Simulation summary

1. SrNi<sub>2</sub>Ga<sub>2</sub> [Fddd], (001) surface, 9.4 Å film: r²SCAN work function 3.50 eV
2. La<sub>2</sub>NiAl<sub>4</sub>Ge<sub>2</sub> [I4/mmm], La-site Ca (Ca<sub>La</sub>), 1 in 8: HSE06 density of states within about 0.4 eV of the Fermi level 0.338 states/eV per atom
3. Cs<sub>2</sub>NbSBr<sub>5</sub> [I4mm], S-site P (P<sub>S</sub>), 1 in 4: HSE06 (remark: doubtful) computed widest gap near the Fermi level 1.060 eV
4. Sn<sub>6</sub>SiO<sub>8</sub> [I-4m2], Sn-site Ga (Ga<sub>Sn</sub>), 1 in 12: DD-r2SCANH computed widest gap near the Fermi level 1.792 eV, computed gap between filled and empty levels 1.792 eV, net spin moment of the cell 1 μB, largest spin moment on one atom 0.367 μB
5. SiP [R3m]: r2SCAN+D3(BJ) volume 20.3 Å³ per atom; vs lab value: SiP (Cmc21): volume = 20.64 Å³/atom (293 K, diffraction)
6. Rh<sub>2</sub>In<sub>2</sub>Sn [P-3m1], (10-10) surface, 3.8 Å film: PBEsol surface energy 1.50 J/m²
7. Pt<sub>2</sub>NiAg [R-3m], (11-20) surface, 8.2 Å film: HSE06 density of states within about 0.2 eV of the Fermi level 0.283 states/eV per atom, spin polarisation near the Fermi level -42.17 %, largest spin moment on one atom 1.481 μB
8. NiCuZnAl [F-43m], (110) surface, 8.2 Å film: r²SCAN work function 4.76 eV
9. Co6Zn2CdSi3 [Cmmm]: HSE06 bulk modulus 189 GPa
10. La<sub>4</sub>AlSbSeS [P-1]: r²SCAN density 5.513 g/cm³, mean distance to the nearest neighbour 3.087 Å, lattice constant a 8.701 Å, lattice constant b 8.851 Å, lattice constant c 8.865 Å, mean distance from Se to its 6 nearest neighbours 3.102 Å
11. Sc<sub>4</sub>InSnC<sub>2</sub> [P-6m2], (11-20) surface, 5.0 Å film: PBEsol work function 3.37 eV
12. MgLaGa2Al [I-4m2], (100) surface, 6.5 Å film: HSE06 (remark: doubtful: it includes the strain energy of another functional's geometry) surface energy 1.19 J/m²